First-principles data

- cubic Cs2NaInCl6 (cesium sodium indium chloride) (Fm-3m, no. 225): r2SCAN lowest zone-center optical phonon frequency (negative if imaginary) 40.40 cm-1
- monoclinic BeMg3SeS3 (Cm, no. 8): PET-OMat-S (machine-learned potential) Hill-averaged shear modulus G_H 22.49 GPa, Young's modulus E in the Hill approximation 59.59 GPa, largest normal-mode wavenumber at the simulation cell's Brillouin-zone center 475.3 cm-1, VRH Poisson's ratio 0.325, aggregate compressional wave velocity V_P 5.935 km s⁻¹, speed of sound (shear waves, polycrystal) 3.022 km s⁻¹
- ZrGa2-type TiAl2, -3% biaxial strain in the (100) plane: EAM (force field) ΔE vs. the undeformed cell 18.89 meV per atom, average in-plane stress (tensile positive) -6.414 GPa
- 3R-niobium diselenide, -1% uniaxial strain along [11-20]: LDA near-Fermi-level density of states (DOS, window half-width ≈ 0.2 eV) 0.864 states/eV per atom, mean Fermi speed 2.681 10⁵ m/s, ΔE vs. the undeformed cell 1.013 meV per atom, longitudinal stress in uniaxial tension (+) or compression (−) -1.440 GPa
- hexagonal Ba2AgCuP2 (P-6m2, no. 187): vdW-DF-cx calculated band-gap energy 0.00 eV
- monoclinic Al2Ga2N3As (Cm, no. 8): r2SCAN volume 13.3 Å³ per atom
- monoclinic Cd2Si2AsP3 (C2, no. 5), on the lattice of Cd2Ge2AsP3: r2SCAN (remark: without LO-TO splitting) maximum zone-center phonon frequency (no LO-TO splitting) 434 cm-1
- orthorhombic InAlN2 (Pmn21, no. 31), -1.6% uniaxial strain along [010]: HLE16 calculated band-gap energy 1.88 eV [measured: Al0.5In0.5N (alloy, wurtzite, P63mc): optical gap = 2.56 eV (film, sputtered on sapphire, degenerate n-type 10^20-10^21 cm-3, Burstein-Moss shifted)]
- monoclinic GeTiO4 (P2/c, no. 13): PET-OMAD-S (machine-learned potential) volume 9.7 Å³ per atom
- hexagonal ZrAgAl (P-6m2, no. 187): PBEsol elastic modulus C13 85.24 GPa, elastic modulus C33 145.5 GPa, elastic modulus C44 65.91 GPa, ħω_p (directional average) 3.764 eV, in-plane Drude plasma frequency 2.981 eV, ω_p ∥ c 4.973 eV
- cubic BaFeO3, at 6 GPa: sX-LDA magnetic moment 0.80 μB per atom [measured: BaFeO3 (cubic perovskite, Pm-3m) at ambient pressure: saturation moment per atom = 0.7 μB (powder, in a saturating field, magnetisation)]
- tetragonal YZrZn2 (P4/mmm, no. 123): HSE06 E_f -0.31 eV per atom
- YAl (Pm-3m): r2SCAN volume 23.4 Å³ per atom
- tetragonal MgZnO2 (P4/nmm, no. 129), at 3 GPa: PBEsol+U volume 9.4 Å³ per atom
- K3InCl6 (R-3): PBEsol effective mass of electrons 0.67 mₑ
- orthorhombic CaPbHf2O6 (Imm2, no. 44): r2SCAN (remark: doubtful: two programs disagree under PBEsol) lowest zone-center optical phonon frequency (negative if imaginary) -39.56 cm-1
- cubic Cs2KRuH6 (Fm-3m, no. 225): r2SCAN+rVV10 (remark: doubtful: the run may have ended in a false, metastable or unconverged electronic or spin state) near-Fermi-level density of states (DOS, window half-width ≈ 0.2 eV) 0.770 states/eV per atom, spin polarization near the Fermi level -100 %
- trigonal ZrPt2SSe5 (P3m1, no. 156), +0.75% uniaxial strain along [0001]: GFN1-xTB (tight binding) (remark: doubtful: it relaxed to a cell whose proportions differ from the given one's by over 8%) near-Fermi-level density of states (DOS, window half-width ≈ 0.2 eV) 0.730 states/eV per atom, ΔE vs. the undeformed cell 0.129 meV per atom, longitudinal stress in uniaxial tension (+) or compression (−) 0.426 GPa
- orthorhombic BaPtNi (Imma, no. 74): PBEsol volume 18.9 Å³ per atom
- wurtzite zinc telluride, +3.6% shear strain between [11-20] and [0001]: HSE06 calculated band-gap energy 2.22 eV [measured: ZnTe (P63mc): band gap = 2.3 eV (nanostructure, micro-photoluminescence of single nanowires at room temperature)]
- ScSbSe (P4/nmm), +3% uniaxial strain along [001]: HISS+SOC volume 24.5 Å³ per atom
- monoclinic Pt2P3N (P21, no. 4), -3% uniaxial strain along [010]: PBE0 calculated band-gap energy 1.41 eV
- cubic BaSnF6 (barium hexafluorostannate) (Fm-3m, no. 225), -0.8% biaxial strain in the (001) plane: PBEsol lowest zone-center optical phonon frequency (negative if imaginary) -37.53 cm-1, mean electronic dielectric constant ε_∞ 1.899, long-wavelength index of refraction (isotropic average) 1.378, birefringence (n_e − n_o) -0.002
- rhombohedral NbMo2CrO6 (R3, no. 146): r2SCAN (remark: doubtful; without LO-TO splitting) maximum zone-center phonon frequency (no LO-TO splitting) 640 cm-1
- wurtzite gallium arsenide (P63mc, no. 186), +3% biaxial strain in the (11-20) plane, other dimensions held: GFN1-xTB (tight binding) ΔE vs. the undeformed cell 17.04 meV per atom, average in-plane stress (tensile positive) 3.530 GPa
- tetragonal Ni5SiAs (P4/mmm, no. 123): PBEsol elastic modulus C33 254.0 GPa, elastic modulus C44 108.2 GPa, VRH Poisson's ratio 0.337, aggregate compressional wave velocity V_P 6.119 km s⁻¹, speed of sound (shear waves, polycrystal) 3.037 km s⁻¹, Debye temperature from elastic constants 449.9 K
- monoclinic Ta6O (C2/m, no. 12): BEEF-vdW near-Fermi-level density of states (DOS, window half-width ≈ 0.2 eV) 0.538 states/eV per atom
- hexagonal KNbTe2 (P-6m2, no. 187): PBEsol (remark: doubtful) ε_s 15.8
- monoclinic Zn2SnSiN4 (Pm, no. 6): r2SCAN lattice constant a 5.248 angstrom, lattice parameter b 3.201 angstrom, unit cell dimension c 5.785 angstrom, D_calc 5.702 g/cm3, mean nearest-neighbor separation 1.861 angstrom, lattice parameter β (conventional cell) 90.90 °
- tetragonal Pd4Ni (I4/mmm, no. 139), -2% uniaxial strain along [110]: r2SCAN-L calculated band-gap energy 0.00 eV
- trigonal CdHgSeTe (P3m1, no. 156): Stillinger-Weber (force field) elastic modulus C44 17.81 GPa, VRH Poisson's ratio 0.315, aggregate compressional wave velocity V_P 3.234 km s⁻¹, speed of sound (shear waves, polycrystal) 1.680 km s⁻¹, Debye temperature from elastic constants 178.5 K
- monoclinic GaAl3N3P (Cm, no. 8), +1.5% biaxial strain in the (010) plane: PBEsol volume 13.1 Å³ per atom